Q: What does WC give for tetragonal CsRbSe (P4/nmm, no. 129) (at the lattice parameters of CsKSe)?
A: The theoretical bandgap is 1.91 eV.

Task: estimate the PBEsol result for Mg2CdSn2Te5 (R3m).
Answer: theoretical bandgap 0.31 eV

Q: What does HSE06 give for orthorhombic WRu3N4 (Cmm2, no. 35)?
A: The theoretical bandgap is 0.00 eV.

Q: What does GW (G0W0@HSE06) give for trigonal Ga2BP3 (P3m1, no. 156) (uniaxial strain ∥ [0001]: -1.2%)?
A: The theoretical bandgap is 1.85 eV.

Q: What does HISS give for rhombohedral Sc2CF2 (R-3m, no. 166) (ε_biax = +2.25% in the (0001) plane)?
A: The theoretical bandgap is 2.42 eV.

Q: What does r2SCAN50 give for MgMn2Hg2Te5 (Imm2) (remark: not the ground state)?
A: The theoretical bandgap is 3.38 eV.

Task: estimate the LDA result for tetragonal ZnNbPt2 (P4/mmm, no. 123) (at the lattice parameters of MgNbPt2).
Answer: theoretical bandgap 0.00 eV

Task: estimate the r2SCAN+rVV10 result for Ti2Pt2Ni2InAl (P-4m2) (+0.5% uniaxial strain along [001]).
Answer: theoretical bandgap 0.00 eV

Q: What does rev-vdW-DF2 give for 2H-NbS2 (P63/mmc) (+2.4% biaxial strain in the (0001) plane)?
A: The theoretical bandgap is 0.00 eV.
In experiments on unstrained NbS2 (P63/mmc), the band gap is 0 eV (a metal, no gap).

Q: What does AM05 give for tetragonal RbAgSi2 (P4/mmm, no. 123)?
A: The theoretical bandgap is 0.66 eV.

Task: estimate the MS-B86bl result for WC-type tantalum(III) nitride (ε_biax = -0.75% in the (10-10) plane).
Answer: theoretical bandgap 0.00 eV
In the lab, unstrained TaN (ε, hexagonal B35) shows a band gap of 0 eV (a metal, no gap).

Q: What does HSE06 give for La2Y2PSbBi2 (P2/m) (+1.2% biaxial strain in the (100) plane)?
A: The theoretical bandgap is 0.00 eV.

Task: estimate the PBEsol result for Zn5S3Te2 (Imm2).
Answer: theoretical bandgap 0.73 eV

Task: estimate the PBEsol+D3 result for orthorhombic InAl2P3 (Imm2, no. 44) (ε_biax = +2.4% in the (001) plane).
Answer: theoretical bandgap 1.31 eV

Q: What does TASK give for orthorhombic Sn2S3Se (Ima2, no. 46) (ε_biax = -2% in the (001) plane)?
A: The theoretical bandgap is 1.48 eV.

Q: What does HSE06 give for Sn2PtS3Se3 (Cm) (-1% biaxial strain in the (001) plane)?
A: The theoretical bandgap is 1.63 eV.